Formula	Symmetry	Case	Method	Remark	Result	lab value
Eu3 In1 O1	Pm-3m, #221	-	a learned potential, quasi-harmonic to first order, on a structure that the potential relaxed and DFT didn't	-	α_c (300 K, MLIP) 16.8 ×10⁻⁶ K⁻¹	-
ZrCu5B2	Immm	(103) surface	r2SCAN	on (103), N next to Zr, H to B and Zr	r²SCAN barrier height ΔE‡ for dissociating adsorbed NH3 1.11 eV; transition-state energy E_TS for dissociative adsorption of NH3 (r²SCAN) -0.152 eV	-
B2 O6 Pb1 Sn1	R-3, #148	-	G0W0 with spin-orbit coupling	-	calculated electronic band gap 5.61 eV	-
(1 0 0) Mn3 Ni12 Sb1 surface	Im-3m, #229	-	r2SCAN	-	specific surface energy 2.24 J/m^2	-
beta-Sr2SiO4	P21/c	(001) surface	r2SCAN	-	IP 4.46 eV	-
Cu1 Mn2 O6	P-31m, #162	-	r2SCAN+U	-	bulk modulus 165 GPa	-
orthorhombic copper cadmium germanium sulfide	-	-	HSE06	-	calculated smallest valence-to-conduction band separation at the same k-point 1.68 eV	band gap 2.05 eV (orthorhombic wurtzite-like, quoted from earlier experiment)
ScCu5Ga7	Imm2	(001) surface	the study of adsorption in HSE06+D4 (starting from r2SCAN's structures)	-	sulfur adsorption energy E_ads at the HSE06-D4 level -1.94 eV	-
Pd4PbSb3	Imm2	-	r2SCAN	-	shear modulus of elasticity 32 GPa; Young's modulus 86 GPa	-
(1 1 3) Pd15 U1 Y4 surface	P4/mmm, #123	-	r2SCAN	-	electron work function 3.91 eV	-
Cu2Al2SeS3	C2	-	HSE06	-	calculated electronic band gap 2.86 eV	-
Cu3 In1 Te4	P-4m2, #115	-	r2SCAN+rVV10	-	calculated electronic band gap 0.00 eV	-